DFT results

Measurements on LiNbO3 (R3c) find an optical gap of 3.72 eV (single crystal, undoped). Calculations on paraelectric lithium metaniobate (pressure: 10 GPa) with HSE06@PBE yield a calculated bandgap of 4.59 eV.
With DFT-PBEsol, we obtain for Pb2Cd2SnTe5 (R3m) (+0.75% biaxial strain in the (0001) plane) a strain energy per atom of 0.623 meV atom⁻¹ and a mean in-plane stress σ_∥ (positive = tensile) of 0.489 GPa.
Calculations on trigonal In2S2Se (P-3m1) with PBE+D3(BJ) yield a V/N of 26.9 Å3/atom.
Calculations on ZrPtSi2 (Pmc21) with DFT-PBE yield an E_f of -0.58 eV/atom.
Calculations on orthorhombic Pt3Zn3TlSn (Amm2) with DFT-PBE yield a D_calc of 12.90 g cm⁻³, a mean distance to the closest neighbouring atom of 2.618 Å, a lattice constant a of 4.459 Å, a b-axis length of 7.047 Å, a lattice constant c of 9.047 Å and a ⟨d⟩ from the Tl site to its 10 NNs of 2.894 Å.
With SevenNet-l3i5 (machine-learned potential), we obtain for tetragonal CaZnO2 (P-4m2) a stiffness matrix element C44 of 28.73 GPa, a Poisson's ratio (Voigt–Reuss–Hill average) of 0.394, an aggregate compressional wave velocity V_P of 5.551 km s⁻¹, a polycrystalline transverse sound velocity of 2.324 km s⁻¹ and a Debye temperature (elastic) of 317.9 K.
Calculations on cubic BaZrO3 (Pm-3m) with DFT-PBEsol yield a lowest zone-centre optic mode frequency (negative when imaginary) of 88.46 cm⁻¹.
With DFT-PBE, we obtain for tetragonal RuAl2 (I4/mmm) (remark: without LO-TO splitting) a maximum zone-center phonon frequency (no LO-TO splitting) of 440 cm⁻¹.
With revPBE, we obtain for cubic rhenium(VI) oxide (pressure: 5 GPa) (remark: doubtful) a D(E) averaged from about 0.2 eV below to about 0.2 eV above E_F of 0.218 states/eV per atom.
With DFT-PBEsol, we obtain for monoclinic ZrNb5 (P2/m) ([010] axis strained uniaxially by +0.75%) a D(E) averaged from about 0.2 eV below to about 0.2 eV above E_F of 1.507 states/eV per atom.
Calculations on monoclinic In2Ga2SbBi3 (Pm) with optB88-vdW (remark: doubtful) yield a D(E) averaged from about 0.2 eV below to about 0.2 eV above E_F of 0.283 states/eV per atom.
With DFT-PBEsol, we obtain for cubic CsPbF3 (Pm-3m) (+0.5% uniaxial strain along [001]) a lowest zone-centre optic mode frequency (negative when imaginary) of -74.09 cm⁻¹.
Calculations on monoclinic HfNb5C5 (Cm) with PET-OMat-S (machine-learned potential) yield an E_f of -0.67 eV/atom.
Calculations on orthorhombic germanium(II) selenide (ε_biax = -2.4% in the (100) plane, all other strains zero) with rev-vdW-DF2 yield a strain energy per atom of 9.675 meV atom⁻¹ and a mean in-plane stress σ_∥ (positive = tensile) of -2.839 GPa.
In experiments on unstrained V3Si (Pm-3n), the volume is 13.03 Å³/atom (diffraction). With MACE-MPA-0 (machine-learned potential), we obtain for A15 trivanadium silicide (Pm-3n) ((001)-plane biaxial strain: -1%) a V/N of 12.5 Å3/atom.
With PET-MAD-S 1.6 (machine-learned potential), we obtain for tetragonal Ba3Hf2Te7 (I4/mmm) an E_f of -1.47 eV/atom.